BN [P-6m2], +4.5% biaxial strain in the (0001) plane; DFT-LDA; mean atomic volume: 9 Å³ per atom [experimental value: unstrained BN (F-43m): volume = 5.91 Å³/atom (diffraction)]
alpha-Bi; GGA-PBEsol; mean atomic volume: 34 Å³ per atom [experimental value: volume = 35.07 Å³/atom (78 K, diffraction)]
In3PAs2 [No. 119]; r²SCAN; mean atomic volume: 28 Å³ per atom
SnO2 [P42/nmc]; PET-OMat-S (machine-learned potential); mean atomic volume: 12 Å³ per atom [experimental value: SnO2 (P42/mnm): volume = 11.91 Å³/atom (diffraction)]